First-principles data

| compound | space group | case | theory | remark | calculated band gap [eV] | experiment |
|---|---|---|---|---|---|---|
| zinc-blende InSb | F-43m | - | SCAN | - | 0.0 | band gap 0.17 eV (298 K) |
| Ag2 K1 S4 Sb1 | I-42m, no. 121 | - | DFT-HSE06 | - | 1.7 | - |
| Cs1 O8 Te3 Y1 | R-3, no. 148 | - | LAK | - | 4.0 | - |
| CsNO3 | P31 | - | BLYP | - | 3.3 | - |
| Au1 Cl3 | P21/c, no. 14 | - | optB86b-vdW | - | 1.1 | - |
| rhombohedral B4C | - | - | HSEsol | - | 2.5 | band gap 2.09 eV (optical measurements) |
| OsSb2 | Pnnm | - | DFT-PBE | - | 0.3 | band gap 0.2 eV |
| cubic CaTiO3 | Pm-3m, no. 221 | - | rev-vdW-DF2 | - | 1.9 | CaTiO3 (perovskite, Pnma): band gap 3.56 eV |
| rock-salt PbTe | Fm-3m, no. 225 | - | r2SCAN+rVV10 | - | 1.0 | band gap 0.19 eV (12 K) |
| InVO4 | Cmcm | on the r2SCAN structure | B3LYP | - | 5.0 | - |
| trirutile CoTa2O6 | - | - | B3LYP | - | 4.2 | band gap 3.22 eV (trirutile, powder, UV-Vis diffuse reflectance) |
| orthorhombic GeS | Pnma | on the r2SCAN+rVV10 structure | QSGW | - | 2.0 | band gap 1.59 eV (single crystal, room-temperature absorption) |
| O3-LiCoO2 | - | at the r2SCAN+U geometry | B3LYP | - | 4.4 | - |
| Mn5Si3O12 | Ia-3d | - | HSEsol | - | 2.8 | - |
| Cd4 I3 P2 | Pbca, no. 61 | - | optB88-vdW | - | 1.4 | - |
| spinel ZnFe2O4 | Fd-3m | - | revPBE | - | 0.5 | band gap 1.92 eV (spinel) |
| Cl1 F6 Na3 Sn2 | R-3c, no. 167 | - | B3LYP | - | 4.9 | optical gap 3.88 eV (UV-vis-NIR diffuse reflectance edge) |
| chalcopyrite AgInS2 | I-42d | on the r2SCAN structure | r2SCANh | - | 1.4 | band gap 1.9 eV (chalcopyrite) |
| Ru2 Si1 V1 | Fm-3m, no. 225 | - | DFT-PBEsol | - | 0.0 | - |
| Ba2HgS5 | Pnma | on the r2SCAN+rVV10 structure | G0W0@r2SCAN | - | 3.3 | - |
| chalcopyrite LiInTe2 | I-42d | - | HSE06+D3 | - | 2.5 | band gap 1.5 eV (tetragonal, direct) |
| half-Heusler YPtSb | - | structure relaxed at the r²SCAN level | DD-r2SCANH | without spin–orbit coupling, which may invert its bands | 0.7 | band gap 0.16 eV (high-temperature resistivity) |
| Al4 Ba1 Se7 | Pc, no. 7 | cell and ions relaxed in r2SCAN+rVV10 | mTASK | - | 4.2 | - |
| tetragonal BaO2 | I4/mmm | - | revPBE+D3 | - | 2.5 | - |